First-principles data

DFT-LDA predicts that MnCr₂SiSe₆ [R3, #146] (+2% biaxial strain in the (0001) plane) has a magnetic moment per atom of 1.09 μ_B/atom.
MACE-MPA-0 (machine-learned potential) gives Al7NSb6 [I-4m2] a ΔH_f of -0.12 eV per atom.
HSE predicts that magnesium sulfide (MgS) [P6₃mc, #186] (started as P63mc) has a ΔH_f of -1.55 eV per atom. As measured, MgS (Fm-3m) has a formation enthalpy of -346 kJ/mol (298.15 K).
optB88-vdW predicts that Fe6AlGe [P-6m2] (spins ferromagnetic) (remark: doubtful: it includes the strain energy of another functional's geometry) has a ΔH_f of -0.07 eV per atom.
GGA-PBEsol predicts that UHg₂ [P6/mmm, #191] (+2.4% biaxial strain in the (0001) plane) has a computed E_g of 0.00 eV.
optB88-vdW gives CsCl-type CdLa [Pm-3m] a mean atomic volume of 29.7 Å³ per atom. Experimentally, it has a volume of 29.66 Å³/atom (diffraction).
r²SCAN predicts that CuAgAl2Te4 [Aem2] has an effective mass of electrons of 0.17 m₀.
SCAN+rVV10 gives CuFePb [P4/nmm] a magnetic moment per atom of 0.89 μ_B/atom.